Computed values

CoFe14Ni [No. 65] / EAM (force field) (remark: without LO-TO splitting) / ω_max(Γ) 319 1/cm
titanium(IV) oxide-II [No. 60], -2% biaxial strain in the (100) plane / LDA / average volume per atom 9.7 A^3/atom [experiment: unstrained TiO2 (P42/mnm): volume = 10.40 Å³/atom (diffraction)]
Al3AsB3N5 [No. 156], on the lattice of Al3B3N5P / rev-vdW-DF2 / average nearest-neighbor distance 1.762 angstrom / As-site bond length averaged over the 3 nearest neighbours 2.052 angstrom
GeSi2N4 [Pm], -0.8% biaxial strain in the (100) plane / PBE / length of lattice vector a 7.832 angstrom / lattice parameter b 2.972 angstrom / c-axis lattice parameter 7.779 angstrom / crystallographic density Dx 3.887 g/cc / average nearest-neighbor distance 1.759 angstrom / shortest center-to-vertex distance in the Ge coordination polyhedron 1.825 angstrom
barium aluminum niobate (Ba2AlNbO6) [No. 123] / PBEsol (remark: doubtful) / hole eff. mass (directional harmonic avg.) 1.375 m0
α-Sn [Fd-3m] / PBEsol / isotropic Poisson ratio (VRH) 0.276 / empirically estimated Vickers hardness 3.330 GPa / longitudinal wave velocity of the polycrystalline aggregate 3.555 km s⁻¹ / vt (polycrystal) 1.977 km s⁻¹ / Debye temperature derived from elastic moduli 200.5 K [experiment: Debye temperature = 210 K (gray); Sn (I41/amd): Poisson's ratio = 0.33 (293 K, annealed), longitudinal speed of sound = 3320 m/s (298 K, rolled), transverse speed of sound = 1.67 km/s (298 K, rolled); Sn (body-centred tetragonal, I41/amd): Vickers hardness = 5.2 kgf/mm²]
Ge2O8SiZr [No. 5] / PBE / average volume per atom 18.0 A^3/atom
Au5Cu3Sn8 [No. 164] / PBEsol / length of lattice vector a 4.256 angstrom / c-axis lattice parameter 21.23 angstrom / crystallographic density Dx 10.59 g/cc / average nearest-neighbor distance 2.675 angstrom